Calculated properties

With r2SCAN+rVV10, we obtain for TaI5Cl6 [P-1, #2] a mean Bader atomic volume of tantalum of 10.8 Å^3, a mean Bader atomic volume of iodine of 41.5 Å^3 and a mean Bader atomic volume of chlorine of 30.3 Å^3.
With r2SCAN+U, we obtain for BaCu2V2O8 [P-1, #2] a principal EFG component Vzz at the Ba site of -6.17 ×10²¹ V/m², a (Vxx − Vyy)/Vzz at the Ba site of 0.62, an absolute value of the nuclear quadrupole coupling constant of barium of 35.2 MHz, a highest nuclear quadrupole resonance frequency of barium of 18.7 MHz, a principal EFG component Vzz at the Cu site of -17.4 ×10²¹ V/m² and a (Vxx − Vyy)/Vzz at the Cu site of 0.09.
Calculations on Sc2Ru5GeSi2 [P4/mbm, #127] with r2SCAN yield an ε″ (interband, 3 eV) of 20 and an ε″ (interband, 5 eV) of 10.
Calculations on BaYAu2 [P4/mmm] with r2SCAN yield a mean Bader charge on barium atoms of 1.17 e, a mean Bader charge on yttrium atoms of 1.75 e and a mean Bader charge on gold atoms of -1.46 e.
Calculations on Y2Ta4Co3C3 [C2/c, #15] with r2SCAN yield a computed electronic band gap of 0.00 eV.
With r2SCAN, we obtain for Sr2TaO3N [Cmcm, #63] a valence-band separation Ev1 − Ev2 of 0.96 eV.
With r2SCAN+U, we obtain for AgNiPdF6 [P42nm] a mean Bader atomic volume of silver of 15.8 Å^3, a mean Bader atomic volume of nickel of 9.1 Å^3, a mean Bader atomic volume of palladium of 14.2 Å^3 and a mean Bader atomic volume of fluorine of 13.2 Å^3.
With r2SCAN+U, we obtain for CaNi2F6 [P-31m, #162] a number of electrons in occupied 3d states per Ni atom of 8.1, a DOS-weighted average of E − E_VBM over occupied Ni 3d states of -1.44 eV, a number of electrons in occupied 2p states per F atom of 5.8 and a DOS-weighted average of E − E_VBM over occupied F 2p states of -2.88 eV.
Calculations on Yb5Pb3 [P6_3/mcm, #193] with r2SCAN yield a volume of 31.2 A^3/atom. Experiment gives Yb5Pb3 (P63/mcm) a volume of 32.61 Å³/atom (diffraction).
With r2SCAN+rVV10, we obtain for Cs2SiS3 [C2/m, #12] a single-crystal elastic constant C11 of 35.3 GPa, a single-crystal elastic constant C12 of 7.0 GPa, a single-crystal elastic constant C13 of 14.3 GPa, a single-crystal elastic constant C22 of 41.6 GPa, a single-crystal elastic constant C23 of 8.9 GPa and a single-crystal elastic constant C33 of 41.7 GPa.
Calculations on Tl3USn2Se6 [C2/m, #12] with r2SCAN+rVV10 yield a me* of 6.40 m_0.
With r2SCAN+rVV10, we obtain for CsKOsBr6 [C2, #5] an effective electron mass along c* of 48 m_0.
Calculations on YbAgGa2 [Pnma, #62] with r2SCAN yield a mean imaginary dielectric constant ε₂ due to interband transitions at wavelengths of 800 to 2500 nm of 30.
Calculations on Rb3Nd2YO6 [C2/m, #12] with r2SCAN shifted to the HSE06 gap yield a static index of refraction (electronic only) of 1.85, a high-frequency dielectric constant ε∞ of 3.41, a real refractive index (589 nm) of 1.88, a long-wavelength Δn of 0.074, a Δn(589 nm) of 0.080 and an Abbe no. of 37.
Calculations on Y2FeRh2Ir2B4 [Fmmm, #69] with r2SCAN yield a N_4d(EF) of Y in states/(eV·Y atom) of 0.21, a N_3d(EF) of Fe in states/(eV·Fe atom) of 0.55, a N_4d(EF) of Rh in states/(eV·Rh atom) of 0.11, a N_5d(EF) of Ir in states/(eV·Ir atom) of 0.10 and a N_2p(EF) of B in states/(eV·B atom) of 0.073.
Calculations on Sc2ZnC [P63/mmc] with r2SCAN yield a worst-axis ρ0λ of 113 ×10⁻¹⁶ Ω m².
Calculations on Tl2InP2S7 [C2/m, #12] with r2SCAN+rVV10 yield a dNN(P–S) of 2.00 Å, a dNN(In–S) of 2.54 Å and a dNN(Tl–S) of 3.19 Å.
With r2SCAN, we obtain for CoP3 [Im-3] an interband absorption edge of 1.57 eV, a solar absorptance of an opaque sample of 57 %, a VLT (10 nm film) of 27 % and a mean imaginary dielectric constant ε₂ due to interband transitions at wavelengths of 800 to 2500 nm of 0.40.
With r2SCAN, we obtain for Y3AgSn3 [C2/m, #12] a mean Bader atomic volume of yttrium of 18.1 Å^3, a mean Bader atomic volume of silver of 24.2 Å^3 and a mean Bader atomic volume of tin of 34.3 Å^3.
Calculations on Nb5Mo4Al [P4/mmm, #123] with r2SCAN yield a R(450 nm) of 57 %, a R(550 nm) of 61 %, a R(633 nm) of 63 % and a R(650 nm) of 63 %.
With r2SCAN, we obtain for YCoRu2C [P4/mmm, #123] a mean imaginary dielectric constant ε₂ due to interband transitions at wavelengths of 800 to 2500 nm of 24.
Calculations on Pd8PtZn2 [C2/m, #12] with r2SCAN yield an ε″ (interband, 3 eV) of 11 and an ε″ (interband, 5 eV) of 5.3.
Calculations on BaLa2CuO5 [I4/mcm, #140] with r2SCAN shifted to the HSE06 gap yield a static index of refraction (electronic only) of 2.05, a high-frequency dielectric constant ε∞ of 4.22, a real refractive index (589 nm) of 2.12, a long-wavelength Δn of 0.058, a Δn(589 nm) of 0.081 and a direct optical absorption onset E_onset at 1 μm⁻¹ of 3.27 eV.
Calculations on Pd6Ga2Sb [P-62m] with r2SCAN yield an unscreened plasma energy of the conduction electrons of 5.03 eV, a minimum unscreened ħω_p over polarizations of 4.88 eV, a −Re(ε)/Im(ε) at a wavelength of 633 nm of 0.00, a solar absorptance of an opaque sample of 41 %, a VLT (10 nm film) of 22 % and a spectral extent of optical hyperbolicity of 0.00 eV.